Within PBEsol, Fe3Sn [P63/mmc] (no spin) is found to have a cell parameter along the c axis of 4.113 Å and a ρ_calc of 9.661 g/cc. When Fe3Sn (D0_19, P63/mmc) is measured, a = 5.46, c = 4.36 Å (phase stable 760-900 C).

NbVMoSi6 [P2, monoclinic] was studied in PET-MAD-S 1.6 (machine-learned potential) (remark: without LO-TO splitting), where its highest Γ-point phonon frequency equals 433 cm^-1.

Within PBEsol, NbWMoSi6 [Imm2] (remark: doubtful: it includes the strain energy of another functional's geometry) is found to have a formation energy from the elements of -0.54 eV/atom.

Within MACE-MPA-0+D3(BJ) (machine-learned potential), Hg4SeTe3 [R3m] is found to have an elastic stiffness coefficient c44 of 10.69 GPa, a polycrystalline Poisson's ratio ν (Hill average) of 0.358, a longitudinal sound velocity vl (polycrystalline) of 2.692 km/s, a polycrystalline transverse sound velocity of 1.266 km/s and a Debye temperature derived from elastic moduli of 130.9 K.

MnFe4Co3 [Pm, monoclinic] (-1% [001] uniaxial strain) was studied in LDA, where its density of states N(E) averaged over approximately EF ± 0.2 eV equals 1.265 states/eV per atom, its spin polarization ratio near the Fermi energy equals -3.38 % and its max. atomic spin moment ms equals 2.399 μB.

ordered W0.5Mo0.5O3 [P4/mmm, tetragonal] was studied in PBEsol (remark: doubtful), where its density of states N(E) averaged over approximately EF ± 0.2 eV equals 0.086 states/eV per atom.

NaBiTi2O6 (BNT) [P4mm, tetragonal] was studied in optB88-vdW (remark: doubtful), where its hole effective mass (harmonic mean over directions) equals 1.577 m₀.

GeSi5C6 [P3m1, trigonal] was studied in PBEsol, where its mean atomic volume equals 10.6 Å³/atom.

Within PBEsol, ordered HfS0.5Se1.5 [C2, monoclinic] is found to have a hole effective mass (harmonic mean over directions) of 1.962 m₀.

Sb2AlGaN4 [Pm] was studied in SevenNet-l3i5 (machine-learned potential), where its mean atomic volume equals 15.0 Å³/atom.

oxygen-deficient perovskite Ca2Mn2O5 [Pbam] was studied in r2SCAN, where its max. atomic spin moment ms equals 3.670 μB.

Within PBE, γ-nickel is found to have a mean atomic volume of 11.0 Å³/atom. Experimentally, it has a volume of 10.94 Å³/atom (293 K, diffraction).